Calculated properties

r2SCAN run on Sn6InLa (P4/mmm) (remark: metallic, and in good metals electrons carry most of the heat) finished: ratio of bulk to shear moduli (K/G) = 4.00, longitudinal acoustic velocity = 3.14 km s⁻¹, transverse acoustic velocity = 1.36 km s⁻¹, Debye velocity = 1.53 km s⁻¹, Debye temperature θ_D = 151 K, minimum lattice thermal conductivity κ_min = 0.36 W/(m K)
r2SCAN run on GaSr2Ge3 (Cm) finished: elastic stiffness constant C11 = 102 GPa, elastic stiffness constant C12 = 11.2 GPa, elastic stiffness constant C13 = 29.8 GPa, elastic stiffness constant C22 = 118 GPa, elastic stiffness constant C23 = 41.2 GPa, elastic stiffness constant C33 = 84.1 GPa
r2SCAN run on ZnPd5S (P4/mmm) finished: ρλ figure of merit along the worst transport axis = 27.7 ×10⁻¹⁶ Ω m²
r2SCAN+rVV10 run on La3SbAs (Pnma) finished: nearest-neighbour La–As distance = 3.00 Å, nearest-neighbour La–Sb distance = 3.22 Å
r2SCAN+U run on sodium manganese(II) phosphate (Cmcm) finished: theoretical band gap E_g = 4.04 eV [observed: NaMnPO4 (Pnma): band gap = 5.18 eV (powder, UV-vis absorption)]
r2SCAN run on CoMgLa2Ba (P4/mmm) finished: incompressibility = 33 GPa
r2SCAN run on IrGa2Al (Cmcm) finished: DOS at the Fermi level = 0.32 per eV per atom
r2SCAN run on Al2FeZr3Hf3 (P-62m) finished: largest spin magnetic moment in an atom-centered sphere = 1.44 μB
r2SCAN+rVV10 run on Au2K2P2Se6 (C2/m) finished: electric field gradient V_zz at K = 0.187 ×10²¹ V/m², K-site field-gradient asymmetry parameter = 0.76, size of the K NMR quadrupolar coupling C_Q = 0.273 MHz, highest-frequency K NQR line = 0.149 MHz, electric field gradient V_zz at P = -1.44 ×10²¹ V/m², P-site field-gradient asymmetry parameter = 0.00
r2SCAN+U+rVV10 run on Mn3SBr7 (P3) finished: m_e* = 2.60 m_0
r2SCAN run on PtCo2 (C2/m) finished: mean atoms-in-molecules (AIM) basin volume for Co = 10.3 Å3, mean atoms-in-molecules (AIM) basin volume for Pt = 16.8 Å3
HSE06 run on C2O2Cl2 (Pbca) finished: theoretical band gap E_g = 4.21 eV
r2SCAN run on Y6P5Te (C2/m) finished: barycentre of the filled part of the Te 5p band referenced to the Fermi energy = -3.97 eV
r2SCAN+U run on V3FeZn2O8 (R-3m) finished: E_VBM − E_VBM(opposite spin) = 1.34 eV, width of the fully spin-polarized energy window above the CBM = 0.91 eV
r2SCAN run on TiKRbO3 (P2_1/m) finished: rubidium 4p occupation number per atom = 6.0, occupied Rb 4p band centre relative to the VBM = -9.61 eV, potassium 3p occupation number per atom = 6.0, occupied K 3p band centre relative to the VBM = -12.11 eV, titanium 3d occupation number per atom = 2.1, occupied Ti 3d band centre relative to the VBM = -2.21 eV
r2SCAN run on NbIrSr2O6 (P2_1/m) finished: iridium 5d occupation number per atom = 7.0, occupied Ir 5d band centre relative to the VBM = -3.15 eV, niobium 4d occupation number per atom = 2.7, occupied Nb 4d band centre relative to the VBM = -6.21 eV, oxygen 2p occupation number per atom = 5.0, occupied O 2p band centre relative to the VBM = -4.94 eV
HSE06 run on GdPSeS3 (P2_1/m) finished: theoretical band gap E_g = 2.59 eV
r2SCAN+U run on Cs3Mn4P12O36 (Cm) finished: n-type DOS effective mass = 10 m_0, effective density of states in the conduction band at 300 K = 7.9e+20 cm⁻³, energy difference from the first conduction band to the next with the same spin = 4.00 eV, spin splitting between the conduction band edges = 2.46 eV, hole DOS effective mass = 12 m_0, valence-band effective DOS at 300 K = 1.1e+21 cm⁻³
r2SCAN run on NbSi (Cmcm) finished: imaginary dielectric function ε_2 (interband only) at 3 eV = 14, imaginary dielectric function ε_2 (interband only) at 5 eV = 12
HSE06 run on C17H11NO (P-1) finished: theoretical smallest direct gap = 2.87 eV, theoretical band-gap energy (incl. SOC) = 2.87 eV
r2SCAN+U run on InCoAgF6 (P-31c) finished: ΔH_f = -2.27 eV atom⁻¹
r2SCAN run on Sn2Mg2Y (Cmcm) finished: ΔH_f = -0.42 eV atom⁻¹
r2SCAN+rVV10 run on C24H24I2S2Si2 (P-1) finished: elastic stiffness constant C24 = -0.7 GPa, elastic stiffness constant C25 = 0.1 GPa, elastic stiffness constant C26 = -0.4 GPa, elastic stiffness constant C34 = -3.6 GPa, elastic stiffness constant C35 = -0.2 GPa, elastic stiffness constant C36 = -2.0 GPa
r2SCAN+U run on K2BaPuF8 (I-4m2) finished: mean atoms-in-molecules (AIM) basin volume for K = 18.7 Å3, mean atoms-in-molecules (AIM) basin volume for Ba = 24.2 Å3, mean atoms-in-molecules (AIM) basin volume for Pu = 15.5 Å3, mean atoms-in-molecules (AIM) basin volume for F = 15.6 Å3
r2SCAN+rVV10 run on BiSbAs (Cm) finished: bismuth 6s occupation number per atom = 1.9, barycentre of the filled part of the Bi 6s band referenced to the Fermi energy = -11.14 eV, bismuth 6p occupation number per atom = 2.7, barycentre of the filled part of the Bi 6p band referenced to the Fermi energy = -3.56 eV, antimony 5s occupation number per atom = 1.8, barycentre of the filled part of the Sb 5s band referenced to the Fermi energy = -9.37 eV
r2SCAN run on NiHfAs (P-6m2) finished: Drude plasma frequency = 4.49 eV, rms Fermi velocity ⟨v_F²⟩^(1/2) = 4.49 ×10⁵ m/s, ρ_0 × λ = 11.8 ×10⁻¹⁶ Ω m², lowest Drude plasma frequency = 4.23 eV, largest intraband plasma frequency = 4.95 eV, electrical resistivity times electron mean free path (ρ·λ) for transport along the best axis = 9.10 ×10⁻¹⁶ Ω m²
r2SCAN run on BaZnGa (P-6m2) finished: average partial charge on barium by Bader partitioning = 1.20 e, average partial charge on zinc by Bader partitioning = -0.46 e, average partial charge on gallium by Bader partitioning = -0.74 e
r2SCAN+rVV10 run on HgYFrSe3 (Cmcm) finished: yttrium 4d occupation number per atom = 1.8, mercury 5d occupation number per atom = 9.9, occupied Hg 5d band centre relative to the VBM = -6.67 eV, selenium 4p occupation number per atom = 4.9, occupied Se 4p band centre relative to the VBM = -1.76 eV
r2SCAN+rVV10 run on TiTl2I4Cl2 (C2/m) finished: electric field gradient V_zz at Tl = -3.50 ×10²¹ V/m², Tl-site field-gradient asymmetry parameter = 0.06, electric field gradient V_zz at Ti = -6.67 ×10²¹ V/m², Ti-site field-gradient asymmetry parameter = 0.02, size of the Ti NMR quadrupolar coupling C_Q = 39.9 MHz, highest-frequency Ti NQR line = 8.54 MHz
r2SCAN run on diantimony trioxide (P2_1/c) finished: average partial charge on antimony by Bader partitioning = 1.94 e, average partial charge on oxygen by Bader partitioning = -1.29 e
r2SCAN run on Fe4YB (P6/mmm) finished: hyperbolic spectral bandwidth Δ(ħω) = 0.00 eV, mean ε2 over 800–2500 nm (interband only, no Drude term) = 38
r2SCAN run on 211 MAX phase AlZr2C finished: 400–700 nm absorption cross section per volume of a sphere in water in the small-particle limit = 14 μm²/μm³, 700–1350 nm absorption cross section per volume of a sphere in water in the small-particle limit = 6.5 μm²/μm³